Simulation summary

[PBE+U] LiInMn4O10 (Pm): E_f = -1.64 eV per atom
[GGA-PBEsol] Mn2AlB2 MAB phase: V/N = 8.8 Å³/atom [observed: volume = 9.35 Å³/atom (diffraction)]
[GGA-PBE] TiV2NbO8 (Cmmm), under uniaxial strain of -0.5% in the [100] direction: magnetic moment per atom = 0.25 μB/atom
[HSE06] TiZrS4 (P3m1), under uniaxial strain of +0.75% in the [11-20] direction: calculated band gap = 0.98 eV